Computed values

PBEsol+D3(BJ) gives α-MgH2(001) (9.0 Å thick film) (remark: doubtful: it includes the strain energy of another functional's geometry) a surface energy σ of 0.99 J m-2. DFT-PBEsol gives the (11-20) surface of MnBi (space group P63/mmc) (4.1 Å film) a calculated band gap of 0.00 eV. Measurements on bulk MnBi (low-temperature phase, NiAs type, P63/mmc) find a band gap of 0 eV (metallic, no gap). DFT-PBE gives Pd3Pt3Si2Ge (space group P-6, No. 174) an electronic DOS in a window of about ±0.4 eV centered on the Fermi energy of 0.195 states/eV per atom. HSE06@PBE gives the (11-20) surface of BaGeF6 (space group R-3m) (11.2 Å film) a calculated Eg (direct) of 7.880 eV. DFT-PBE predicts that MoSi2-type Al2Os ((001) biaxial strain, ε∥ = -1.6%) has an a-axis lattice constant of 3.133 angstrom and a lattice parameter c of 8.440 angstrom. In experiments on unstrained Al2Os (MoSi2 type, I4/mmm), a = 3.162, c = 8.302 Å. DFT-PBEsol gives orthorhombic perovskite RuCaO3(100) (5.5 Å thick film) a mean distance to the closest neighbouring atom of 1.987 angstrom, a slab thickness between the outermost nuclei of 4.932 angstrom and a closest atom–atom distance of 1.865 angstrom. PET-OMAD-S (machine-learned potential) predicts that a sheet of Bi4Sb2S9 has a formation enthalpy of -0.34 eV/atom. MACE-MPA-0 (machine-learned potential) gives the neutral Al vacancy (VAl) in ordered AlP0.5As0.5 (space group P-4m2, No. 115) (pure-element reservoirs, 32-atom supercell) a defect formation energy of 3.55 eV. r²SCAN+rVV10 predicts that Tl6SeI5 (space group Imm2, No. 44) (widely separated impurity pair) has an a-axis lattice constant of 9.884 angstrom, a cell parameter along the b axis of 13.66 angstrom, a lattice parameter c of 12.94 angstrom and a shortest Se···Se pair distance d_min of 4.942 angstrom. rVV10 gives a neutral interstitial H atom (H_i) in ordered W0.5Mo0.5STe (space group P-6m2, No. 187) (24-site supercell) a maximum displacement of a host atom from its unrelaxed position of 0.047 angstrom. PET-OMat-S (machine-learned potential) gives ordered Ta0.5Nb0.5VO5 (space group Amm2, No. 38) a max. Γ phonon freq. (computed cell) of 955.3 1/cm. DFT-PBEsol predicts that AlRuTi2 (space group P4/mmm, No. 123) has a formation enthalpy of -0.50 eV/atom. DFT-PBEsol predicts that HfPbNP (space group R3m, No. 160) (remark: doubtful: it includes the strain energy of another functional's geometry) has a formation enthalpy of -0.65 eV/atom. HSE06@PBE gives wurtzite ZnTe a calculated band gap of 1.99 eV. Measurements on ZnTe (P63mc) find a band gap of 2.3 eV (nanostructure, micro-photoluminescence of single nanowires at room temperature). DFT-PBEsol predicts that B2NP(11-20) (space group R3m, No. 160) (7.3 Å thick film) has an E_vac − E_VBM of 5.07 eV. DFT (LDA) gives Ru4Ge3C (space group R3, No. 146) a calculated E_gap (HOMO-LUMO) of 0.060 eV.